Within r²SCAN+SOC, neutral carbon at an interstitial site in orthorhombic VW2Si6 in C222, no. 21 (supercell size: 36 atoms, reference: pure elements) is found to have an E_f of 4.46 eV.
The (0001) surface of trigonal Pt7Pd2 in P-31m, no. 162 (t_film = 20.3 Å) was studied in HISS, where its work function Φ equals 6.00 eV.
Within HSE06, an indium substitutional on aluminum (next to 1 N) in rhombohedral Al6C3N2 in R-3m, no. 166 (dopant: In, 16.7%) is found to have a calculated maximum gap around the Fermi energy of 0.654 eV and a calculated E_LUMO − E_HOMO of 0.654 eV.
Within r²SCAN+SOC, the (001) surface of β-LiSn (t_film = 4.3 Å) is found to have a density of states N(E) averaged over approximately EF ± 0.2 eV of 0.527 states/eV per atom.
Within r²SCAN+D3(BJ), a zirconium substitutional on scandium (site 2 of 2) in trigonal ScInGaN3 in P3m1, no. 156 (on 1 of 6 sublattice sites) (remark: doubtful) is found to have a total magnetic moment per cell of 0.200 Bohr magnetons and a largest on-site spin moment of 0.014 Bohr magnetons.
A nitrogen substitutional on oxygen (2-fold site) in monoclinic K2H6CoP2O8 in C2/m, no. 12 (on 1 of 16 sublattice sites) was studied in GAM (remark: doubtful: it includes the strain energy of another functional's geometry), where its ΔE_sub equals 3.56 eV.
The (010) surface of orthorhombic ordered TiNiGe0.5Si0.5 in Pmc21, no. 26 (t_film = 7.0 Å) was studied in vdW-DF-cx, where its work function Φ equals 3.73 eV.
monoclinic ScNbFeGe2 in C2/m, no. 12 was studied in PBEsol+DMFT, where its maximum PM-phase persistent d-shell moment equals 0.402 Bohr magnetons, its largest instantaneous d-electron local moment equals 1.796 Bohr magnetons and its quasiparticle mass renormalisation equals 1.262.
A cobalt substitutional on gold in orthorhombic sodium aurate (NaAuO2) in Cmcm, no. 63 (on 1 of 8 sublattice sites) was studied in PBEsol, where its total magnetic moment per cell equals 2 Bohr magnetons and its largest on-site spin moment equals 1.446 Bohr magnetons.
Within PET-OMAD-S (machine-learned potential), the neutral lanthanum vacancy in orthorhombic La2Rh2Au in Cmmm, no. 65 (supercell size: 25 atoms, reference: pure elements) is found to have an E_f of 4.15 eV.
orthorhombic ordered K0.5Rb1.5CdCl2Br2 in Amm2, no. 38 was studied in r2SCAN, where its average volume per atom equals 33.0 A^3/atom.
Within r2SCAN, the (101) surface of tetragonal Ru2ZnAl3 in P4/mmm, no. 123 (t_film = 8.7 Å) is found to have a γ_surf of 2.44 J/m2.
The (100) surface of tetragonal Na2MgSnSe4 in I-4, no. 82 (t_film = 10.3 Å) was studied in HSE06, where its calculated Eg equals 2.64 eV.
1T-VS2 in P-3m1 was studied in r²SCAN+D3(BJ), where its a-axis length equals 3.248 Å, its c lattice constant equals 5.702 Å, its density equals 3.667 g/cm³, its mean nearest-neighbor separation equals 2.352 Å and its average distance between V and its 6 nearest neighbours equals 2.352 Å. Experimentally, it has a = 3.221, c = 5.755 Å (octahedral coordination).
Within AM05, the (001) surface of monoclinic PtCuZn3 in C2/c, no. 15 (t_film = 8.7 Å) is found to have a work function Φ of 4.59 eV.
Within LDA, the (11-20) surface of hexagonal BaGeAs in P-6m2, no. 187 (t_film = 4.6 Å) is found to have a work function Φ of 3.40 eV.
Ba2V2O7 in C2/m was studied in GW (G0W0 from r²SCAN), where its calculated minimum direct band gap equals 6.243 eV. In experiments on Ba2V2O7 (P-1), the band gap is 3.09 eV (powder, UV-visible absorption edge).
orthorhombic BaMgAuGa2 in Imm2, no. 44 was studied in PBEsol, where its Debye temperature from elastic wave velocities equals 228.5 K.
The (11-20) surface of rhombohedral SrLaAsS in R3m, no. 160 (t_film = 6.5 Å) was studied in N12-SX (remark: doubtful: it includes the strain energy of another functional's geometry), where its γ_surf equals 1.06 J/m2.
Within PET-OMAD-S (machine-learned potential), a cadmium substitutional on gallium in orthorhombic YPdGa2 in Cmcm, no. 63 (on 1 of 16 sublattice sites) (remark: doubtful: the cell isn't fully relaxed) is found to have a ΔE_sub of 0.78 eV.
Within LDA, a neutral tin-on-gold antisite (10-fold site) in tetragonal Au2Cu2Sn in I4mm, no. 107 (periodic cell with 25 atoms) is found to have a density of states N(E) averaged over approximately EF ± 0.4 eV of 0.282 states/eV per atom.
Within r²SCAN+D3(BJ), a bismuth substitutional on selenium in cinnabar-type mercuric selenide in P3221, no. 154 (on 1 of 12 sublattice sites) is found to have a ΔE_sub of 1.33 eV.
Within r²SCAN+SOC, the (001) surface of Pd4Te in P-421c (8.6 Å film) is found to have a work function Φ of 4.69 eV.
The (010) surface of monoclinic Y5TiN6 in C2/m, no. 12 (t_film = 5.0 Å) was studied in PBEsol, where its density of states N(E) averaged over approximately EF ± 0.2 eV equals 0.292 states/eV per atom.